SrPu<sub>4</sub>O<sub>12</sub> in C2/m, monoclinic by r²SCAN+U → cell volume per atom 16.9 A^3/atom
NaCeSn<sub>2</sub>Br<sub>8</sub> in P2/m, monoclinic by r²SCAN+U → cell volume per atom 35.4 A^3/atom
Zr2TiS6 in C2/m by r²SCAN+rVV10 → cell volume per atom 21.7 A^3/atom
ScUTe<sub>3</sub> in Cmcm, orthorhombic by r²SCAN+rVV10 → cell volume per atom 29.9 A^3/atom
Na2Cu2PoO6 in C2/m by r2SCAN → cell volume per atom 13.1 A^3/atom
NaTlIn<sub>2</sub>Cl<sub>4</sub> in P2/m, monoclinic by r²SCAN+rVV10 → cell volume per atom 29.3 A^3/atom
C<sub>4</sub>H<sub>6</sub>Cl<sub>4</sub>Cu<sub>4</sub>N<sub>4</sub> in P2<sub>1</sub>/c, monoclinic by r²SCAN+rVV10 → cell volume per atom 12.6 A^3/atom; vs experiment: volume 13.04 Å³/atom (296 K, diffraction)
Ag<sub>8</sub>VS<sub>6</sub> in Pmn2<sub>1</sub>, orthorhombic by r2SCAN → cell volume per atom 20.0 A^3/atom
Cs2K3TlI6 in C2/m by r²SCAN+rVV10 → cell volume per atom 47.1 A^3/atom
Hf<sub>2</sub>Mn<sub>2</sub>Ga in P4/mbm, tetragonal by r2SCAN → cell volume per atom 17.2 A^3/atom
C<sub>7</sub>H<sub>6</sub>S<sub>4</sub> in P2<sub>1</sub>/c, monoclinic by r²SCAN+rVV10 → cell volume per atom 12.4 A^3/atom
K2HoWO4(PO4) in Ibca by r2SCAN → cell volume per atom 15.7 A^3/atom; vs experiment: volume 15.83 Å³/atom (293 K, diffraction)
Ra<sub>2</sub>PoF<sub>2</sub> in I4/mmm, tetragonal by r²SCAN+rVV10 → cell volume per atom 29.6 A^3/atom
La<sub>2</sub>Pd<sub>4</sub>CuGe<sub>3</sub> in P-4m2, tetragonal by r2SCAN → cell volume per atom 19.2 A^3/atom
GaHPo in Cm, monoclinic by r²SCAN+rVV10 → cell volume per atom 27.4 A^3/atom
Ba<sub>2</sub>Pd<sub>6</sub>AuGe in C2/m, monoclinic by r2SCAN → cell volume per atom 22.1 A^3/atom
C<sub>22</sub>H<sub>36</sub>N<sub>6</sub>NiO<sub>2</sub>S<sub>4</sub> in P-1, triclinic by r²SCAN+rVV10 → cell volume per atom 9.3 A^3/atom
Li2V(AsO4)(CO3) in P21/m by r2SCAN → cell volume per atom 11.6 A^3/atom
Tl<sub>4</sub>Bi<sub>3</sub>InS<sub>8</sub> in R-3m, rhombohedral by r²SCAN+rVV10 → cell volume per atom 26.1 A^3/atom
HgH in Fddd, orthorhombic by r²SCAN+rVV10 → cell volume per atom 20.2 A^3/atom
Rb<sub>2</sub>CaHgF<sub>6</sub> in Fm-3m, cubic by r2SCAN → cell volume per atom 18.2 A^3/atom
La<sub>2</sub>PdZn<sub>3</sub> in Pmm2, orthorhombic by r2SCAN → cell volume per atom 22.7 A^3/atom
Ti<sub>3</sub>IrO in Cmcm, orthorhombic by r2SCAN → cell volume per atom 13.4 A^3/atom
Rh<sub>5</sub>AuGa<sub>4</sub> in P4/mmm, tetragonal by r2SCAN → cell volume per atom 14.0 A^3/atom